crystal & symmetry & system & theory & cell volume per atom [Å³/atom] & expt. \\
\hline
CuEu & Pm-3m & - & PET-OMat-S (machine-learned potential) & 24.1 & - \\
CoMnNiPt & Pmmm & (001)-plane biaxial strain: +3% & PET-OMat-S (machine-learned potential) & 12.9 & - \\
InGaNAs & Pm & -0.5% uniaxial strain along [010] & DFT (PBEsol) & 18.5 & - \\
Si3C & P21/m & - & DFT (PBE) & 15.6 & - \\
CsCl-type thallium(I) bromide & - & - & PET-MAD-S 1.6 (machine-learned potential) & 32.2 & volume = 31.52 Å³/atom (diffraction) \\
GaAlN2 & Pmn21 & at 2 GPa & DFT (PBE) & 11.3 & - \\
BaNbO$_{6}$Sc$_{2}$ & R32 & - & DFT (PBEsol) & 13.0 & - \\
ordered ZnS$_{0.25}$Se$_{0.5}$Te$_{0.25}$ & Aem2 & - & PET-OMat-S (machine-learned potential) & 24.1 & - \\
gallium nitride & - & under uniaxial strain of +2.4% in the [1-100] direction & Stillinger-Weber (force field) & 11.6 & unstrained GaN (P63mc): volume = 11.52 Å³/atom (diffraction) \\
O3-type sodium chromium disulfide & - & - & PW91 & 18.1 & volume = 17.67 Å³/atom (4 K, diffraction) \\
CdZnO2 & P3m1 & -1.5% biaxial strain in the (0001) plane & DFT (PBEsol) & 13.7 & - \\
Ag1 Fe1 H6 K2 & P4/mmm & - & DFT (PBEsol) & 11.5 & - \\
Ge$_{11}$Pb$_{5}$ & P3m1 & (0001)-plane biaxial strain: +3% & DFT (PBEsol) & 29.2 & - \\
ordered CdS$_{0.5}$Se$_{0.5}$ & P-6m2 & (0001)-plane biaxial strain: +2.4% & DFT (r2SCAN) & 22.6 & - \\
CdHgZn2S4 & P3m1 & P3m1 order with 10% unlike pairs & SevenNet-l3i5 (machine-learned potential) & 23.3 & - \\
zinc oxide & - & - & DFT (LDA) & 11.2 & volume = 11.90 Å³/atom (293 K, diffraction) \\